Calculated properties

At the DFT-PBEsol level, B20 PtAl (remark: doubtful) shows a density of states within about 0.4 eV of the Fermi level of 0.162 states/eV per atom.

According to DFT-PBE, the (110) surface of B2 TiOs (space group Pm-3m) (8.7 Å film) (remark: doubtful: it includes the strain energy of another functional's geometry) has a surface energy of 2.9 J/m².

At the vdW-DF-cx level, Mg4ZnS5 (100) (space group #12) (thickness t = 10.6 Å) shows an electron affinity of 3.5 eV.

According to DFT-PBE, YInAl2O6 (space group Imm2) has a formation energy of -2.7 eV per atom.

At the DFT-PBEsol level, the (101) surface of Bi2O2Te (space group I4/mmm) (11.5 Å film) shows an ionization energy of 4.0 eV.

According to DFT-PBE, Ni3Ti-type HfPd3 (0001) (thickness t = 7.0 Å) has a surface energy of 1.6 J/m².

At the DFT-PBEsol level, the (001) surface of Hg2P3Cl (space group C2/c) (7.5 Å film) (remark: doubtful: a missing or small moment may come from starting with too little spin, or none) shows an ionization energy of 5.3 eV.

According to DFT-PBE, InGa4As5 (11-20) (space group #160) (thickness t = 6.2 Å) has an ionization energy of 5.0 eV.

In the lab, In0.5Ga0.5N (alloy, wurtzite, P63mc) shows a band gap of 1.75 eV (film, 295 K, optical absorption). At the HSE06@PBE level, InGaN2 (11-20) (space group #156) (thickness t = 6.7 Å) shows a computed band gap of 1.8 eV.

At the HSE06@PBE level, a 2D sheet of BiSb3Se2Te4 (space group #6) (number of layers: 1) shows an electron affinity of 4.1 eV.

At the DFT-PBEsol level, the (010) surface of monoclinic LiYO2 (space group P21/c) (12.2 Å film) shows a computed band gap of 3.0 eV.

According to HSE06@PBE, the (10-10) surface of KAgBr2 (space group P-3m1) (14.7 Å film) has a computed smallest direct gap of 3.438 eV.

According to SevenNet-l3i5 (machine-learned potential), a neutral titanium vacancy (V_Ti) in n = 2 Ruddlesden–Popper Sr3Ti2O7 (24-atom supercell, referenced to the pure elements) has a formation energy of 14.7 eV.

At the DFT-PBEsol level, TaNbTiVO8 (space group #8) shows a density of states within about 0.4 eV of the Fermi level of 0.370 states/eV per atom, a spin polarisation near the Fermi level of 56.44 %, a largest spin moment on one atom of 1.856 μB and an energy of mixing from Nb2TiVO8 and Ta2TiVO8 in the Cm structure of 0.045 meV/atom.

According to DFT-PBEsol, Ba substituting for Lu in LuYO3 (space group P3m1) (under +1% of biaxial strain in the (0001) plane, 1 in 6) has a net spin moment of the cell of 0.939 μB and a largest spin moment on one atom of 0.106 μB.

In experiments on MnAl2O4 (spinel, Fd-3m), the ordered moment is 3.7 μB (for Mn, neutron diffraction). At the DFT-PBE level, manganese(II) aluminate (MnAl2O4) (space group #141) shows a largest spin moment on one atom of 3.865 μB.

At the DFT (LDA) level, a neutral Ge-on-Si antisite (site 2 of 3) in Sn2Si3Ge5 (space group Cm) (30-atom cell, from the pure elements) (remark: doubtful: it includes the strain energy of another functional's geometry) shows a formation energy of -0.1 eV.

At the DFT-PBEsol level, CoNiGeSi (space group #4) shows a density of states within about 0.2 eV of the Fermi level of 0.469 states/eV per atom.

At the DFT-PBEsol level, Ga3As2Sb (100) (space group #5) (thickness t = 6.2 Å) shows an ionization energy of 5.0 eV.

At the DFT-PBE level, Cd3HgS2Se2 (space group #8) shows an electron effective mass of 0.04 electron masses.

According to SevenNet-0 (machine-learned potential), a nickel-on-vanadium substitution (Ni_V) in VWN2 (space group #44) (1 out of 8) has a substitution energy of 2.3 eV.

According to DFT-PBEsol, Nb2W5 (space group #12) has a volume of 16 Å³ per atom.

According to DFT-PBEsol, Al2Ni (space group #164) has a computed band gap of 0.0 eV.

When Sb2Se2Te (R3m) is measured, a = 4.112, c = 29.495 Å (diffraction). According to r2SCAN+D3(BJ), Sb2Se2Te (space group R3m) has a lattice constant a of 4.110 Å and a lattice constant c of 29.52 Å.